Simulation summary

Formula	Symmetry	System	Functional	Theoretical band gap [eV]	experiment
tetragonal intermetallic Mg$_{2}$YCu$_{2}$	I4/mmm, #139	on the lattice of Mg2YPd2	PBEsol	0.00	-
cubic intermetallic Pd$_{3}$In	Pm$\bar{3}$m, #221	-	OFR2	0.00	-
tetragonal Cs$_{2}$TeF$_{4}$Cl$_{2}$	I4/mmm, #139	-	HSE06	4.09	-
LaGa6Si	P4/mmm	-	HISS	0.00	-
trigonal Ba$_{3}$P$_{2}$O$_{2}$Se$_{6}$	P$\bar{3}$m1, #164	+0.75% biaxial strain in the (0001) plane	HSE06	1.98	-
Nb3Mn2Ag	P4/mmm	-	HSE06	0.00	-
monoclinic Ag$_{2}$VPO$_{6}$	C2/m, #12	+2% biaxial strain in the (010) plane, other dimensions held	DD-r2SCANH	4.06	-
1T-stannic selenide	-	-1% uniaxial strain along [0001]	HSE06+D3(BJ)	1.27	unstrained SnSe2 (1T layered hexagonal (trigonal), P-3m1): band gap 1.0 eV (optical absorption)
monoclinic HgZn$_{3}$S$_{2}$Se$_{2}$	Pm, #6	-	LDA	0.73	-
orthorhombic MgInIBrCl	Pmmm, #47	-	TPSSh	2.82	-
rhombohedral CsRbK$_{2}$CdAs$_{2}$	R3m, #160	-	B1WC	1.33	-
cubic zinc monoxide	F$\bar{4}$3m, #216	+3% uniaxial strain along [001]	HSE06	2.17	unstrained ZnO (zinc blende, F-43m): band gap 3.27 eV